Na<sub>2</sub>Cu<sub>7</sub>S<sub>8</sub> [R-3m] / r2SCAN / V/N 17.0 Å^3/atom
lithium cyanide [R3m] / r2SCAN / V/N 12.3 Å^3/atom [lab value: LiCN (Pnma): volume = 17.69 Å³/atom (diffraction)]
K2CoMnO4 [I-4] / r2SCAN / V/N 14.6 Å^3/atom
Y3Mg4Ga2 [P-62m] / r2SCAN / V/N 23.8 Å^3/atom
HgHf(PO<sub>4</sub>)<sub>2</sub> [C2/m] / HSE06 / V/N 15.7 Å^3/atom
Fe<sub>2</sub>ThO<sub>4</sub> [I4<sub>1</sub>/amd] / r2SCAN+U / V/N 13.4 Å^3/atom
CdWCl<sub>6</sub> [P-6m2] / r2SCAN+D4 / V/N 34.5 Å^3/atom
NaGaSe2 [I-42d] / r2SCAN+rVV10 / V/N 25.8 Å^3/atom
PdTiF<sub>8</sub> [C2] / r2SCAN / V/N 12.6 Å^3/atom
La<sub>4</sub>Hf<sub>3</sub>O<sub>12</sub> [R-3] / PBE / V/N 13.9 Å^3/atom
Zr<sub>3</sub>N<sub>2</sub>Se<sub>2</sub>Br<sub>2</sub> [R-3m] / r2SCAN+rVV10 / V/N 21.0 Å^3/atom
Li<sub>3</sub>AsF<sub>6</sub> [P-1] / r2SCAN / V/N 11.4 Å^3/atom